Computed values

Q: What does r²SCAN give for B substituting for N (site 1 of 3) in ZrTi4N5 in R-3m (1 in 20)?
A: The density of states within about 0.4 eV of the Fermi level is 0.378 states/eV per atom.

Task: estimate the PBEsol result for a (100) slab of C49 titanium disilicide (film 5.3 angstroms in thickness).
Answer: work function 4.43 eV
Measurements on TiSi2 (Fddd) find a work function of 3.95 eV.

Task: estimate the PBE result for orthorhombic NiGe in Pnma.
Answer: density of states within about 0.4 eV of the Fermi level 0.336 states/eV per atom

Q: What does rVV10 give for a freestanding sheet of TiVTe4 in P2/m, #10 (number of layers: 2)?
A: The cleavage energy is 0.49 J/m².

Q: What does PBEsol give for L10-ordered MnGa?
A: The net moment is 1.24 μB per atom.

Q: What does vdW-DF-cx give for a (100) slab of ZrO2 (zirconium oxide) in P4_2/nmc, #137 (film 9.1 angstroms in thickness)?
A: The ionization potential is 5.19 eV.

Q: What does PET-MAD-S 1.6 (machine-learned potential) give for SnSi3C4 in P-43m, #215?
A: The longitudinal speed of sound in a polycrystal is 9.454 km/s, the transverse speed of sound in a polycrystal is 5.909 km/s and the elastic Debye temperature is 854.5 K.

Task: estimate the PET-MAD-S 1.6 (machine-learned potential) result for a cadmium dopant on an indium site in Sc2InN3 in P-3m1, #164 (1/8 substitution).
Answer: substitution energy 1.26 eV

Task: estimate the r²SCAN result for Zn2SeS in P-4m2, #115.
Answer: lattice constant a 3.906 Å and lattice constant c 5.527 Å

Q: What does PBEsol give for a (110) slab of CsCl-type NiMn (film 8.1 angstroms in thickness)?
A: The density of states within about 0.2 eV of the Fermi level is 0.607 states/eV per atom, the spin polarisation near the Fermi level is -22.22 % and the largest spin moment on one atom is 3.668 μB.

Q: What does LDA give for a tantalum dopant on a molybdenum site (next to 2 S, 1 Se and 3 Te) in a sheet of Mo4SeS3Te4 (1/16 substitution) (remark: doubtful)?
A: The ionization potential is 5.79 eV.

Task: estimate the r²SCAN result for a (10-10) slab of NiAs-type titanium(II) sulfide (film 13.8 angstroms in thickness).
Answer: density of states within about 0.2 eV of the Fermi level 0.918 states/eV per atom

Q: What does rVV10 give for TaMo3S8 in P-6m2, #187 (remark: doubtful: it includes the strain energy of another functional's geometry)?
A: The energy of formation is -1.00 eV per atom.

Task: estimate the PBEsol result for Sc3AlIn2N6 in Cm, #8.
Answer: energy of mixing from ScInN2 and ScAlN2 in the Cm structure 35.18 meV/atom

Q: What does HSE06 give for GaAlB4N6 in P3m1, #156?
A: The calculated widest gap near the Fermi level is 4.423 eV and the calculated gap between filled and empty levels is 4.423 eV.

Q: What does PBE give for a neutral vacancy on the antimony sublattice (site 4 of 4) in TaNb3Sb4 in Pmm2, #25 (relative to the pure elements, supercell of 32 atoms) (remark: doubtful)?
A: The defect formation energy is 3.77 eV.

Q: What does WC give for trigonal tellurium in P3_121, #152?
A: The volume is 31.8 Å³ per atom.
As measured, it has a volume of 34.00 Å³/atom (diffraction).

Task: estimate the WC result for a (100) slab of CoFe in Cmmm, #65 (film 8.3 angstroms in thickness).
Answer: net moment 2.20 μB per atom

Task: estimate the RPBE result for a rubidium dopant on a potassium site in cubic potassium silicofluoride (1/8 substitution).
Answer: substitution energy 0.02 eV

Q: What does LDA give for a (110) slab of monoclinic GaAlO3 (film 11.6 angstroms in thickness)?
A: The ionization potential is 6.24 eV.

Q: What does LDA give for a sheet of GeSb2STe3 in R3m (2 layers) (remark: doubtful)?
A: The electron affinity is 4.70 eV.

Task: estimate the MACE-MPA-0 (machine-learned potential) result for In9Al2GaAs12 in Cm, #8.
Answer: bulk modulus 54 GPa

Q: What does PBEsol give for O substituting for N (site 1 of 6) in HfZrN2 in Pm (1 in 12)?
A: The density of states within about 0.4 eV of the Fermi level is 0.313 states/eV per atom.

Task: estimate the HSE06@PBE result for Ga3Al2P4As in Imm2.
Answer: calculated smallest direct gap 2.108 eV

Task: estimate the WC result for a (11-20) slab of Ga2CO in R3m, #160 (film 6.6 angstroms in thickness).
Answer: ionization potential 5.06 eV

Q: What does PBEsol give for a (100) slab of Co2C (dicobalt carbide) in Pnnm, #58 (film 4.3 angstroms in thickness)?
A: The work function is 4.80 eV.

Task: estimate the SevenNet-l3i5 (machine-learned potential) result for Ba2SnPbO6 in I4/m, #87.
Answer: energy of formation -1.93 eV per atom

Task: estimate the PBE result for a phosphorus substitutional in a sheet of C (carbon) (dopant: P, 5.56%).
Answer: net spin moment of the cell 1 μB and largest spin moment on one atom 0.063 μB

Task: estimate the revPBE result for ScTaO4 in Cmc21 (remark: doubtful: it includes the strain energy of another functional's geometry).
Answer: energy of formation -2.92 eV per atom

Task: estimate the LDA result for a (10-10) slab of wurtzite indium(III) nitride in P6_3mc, #186 (film 6.1 angstroms in thickness).
Answer: ionization potential 5.51 eV

Task: estimate the HSE06@PBE result for Al substituting for Ga (site 2 of 4) in Ga7P6As in Cm (1 in 14).
Answer: calculated widest gap near the Fermi level 2.139 eV and calculated gap between filled and empty levels 2.139 eV

Q: What does PBE give for the (110) surface of CsRb in Pm-3m (20.3 Å film)?
A: The surface energy is 0.07 J/m².